Calculated properties

| Formula | Space group | System | Method | V/N [Å^3/atom] | experiment |
|---|---|---|---|---|---|
| Be3 Co1 O1 | #115 | - | r²SCAN | 8.3 | - |
| Al2 Co1 Se4 | #11 | - | r²SCAN+rVV10 | 22.6 | - |
| Ag6 Au2 S1 Te3 | #44 | - | r²SCAN+rVV10 | 22.9 | - |
| VAsO5 | P1 | - | r²SCAN | 17.3 | VAsO5 (P21/c): volume 11.92 Å³/atom (298 K, diffraction) |
| C42 Li1 S8 Tl1 V4 | #143 | - | r²SCAN | 12.7 | - |
| Ca1 Fe2 N3 Sc1 | #10 | - | r²SCAN | 12.9 | - |
| Ba1 Nb1 O6 Sr1 Y1 | #86 | - | r²SCAN | 14.6 | - |
| In5 Mn1 V2 | #127 | - | r²SCAN | 20.1 | - |
| Bi1 La1 O2 | #166 | - | r²SCAN+rVV10 | 20.9 | - |
| Pa1 Rb1 S3 | #140 | - | HSEsol | 27.9 | - |
| Co12 H7 Rh13 | #166 | - | r²SCAN | 10.3 | - |
| La2 O5 Zr1 | #62 | - | r²SCAN | 16.5 | - |
| Hg1 Mo1 Se2 | #160 | - | r²SCAN+rVV10 | 22.4 | - |
| Fe1 Ga3 O6 | #187 | - | PBE0 | 10.3 | - |
| C1 Hf2 N3 Zr2 | #166 | - | r²SCAN | 12.1 | - |
| Mg2MnWN4 | I4/mmm | - | r²SCAN | 9.9 | - |
| Ag1 In1 Sb2 | #131 | - | r²SCAN | 35.3 | - |
| Nb2S3 | P21/m | - | r²SCAN | 18.2 | - |
| Mn4 Pd3 Zn1 | #47 | - | r²SCAN | 14.6 | - |
| Ga3 Ge1 Mn4 | #146 | - | r²SCAN | 14.7 | - |
| Ag1 F7 Sr2 | #14 | - | r²SCAN | 14.2 | - |
| Nb1 Ni2 Si1 | #31 | NM calculation | r²SCAN | 12.6 | - |
| Al3 K2 La4 Nb2 O18 W1 | #147 | - | HSE | 11.8 | - |
| Al2 As1 Mg1 Sb1 Se4 | #156 | - | r²SCAN+rVV10 | 25.5 | - |
| O12 Sc6 Tc1 | #148 | - | r²SCAN | 11.3 | - |
| O4 Re1 Zr1 | #109 | - | r²SCAN | 12.1 | - |
| F7 Fe1 Mo1 | #74 | - | r²SCAN+U | 15.4 | - |
| In1 La1 N5 Sc3 | #1 | - | r²SCAN | 13.7 | - |
| Si2 W5 | #129 | - | r²SCAN | 14.8 | - |
| Ba5 C2 F2 | #11 | - | r²SCAN | 34.4 | - |
| L12 CoNi$_3$ | #221 | - | r²SCAN | 10.6 | - |
| Ag3VO4 | Pnma | no spin | r²SCAN | 15.1 | Ag3VO4 (C2/c): volume 14.58 Å³/atom (100 K, diffraction) |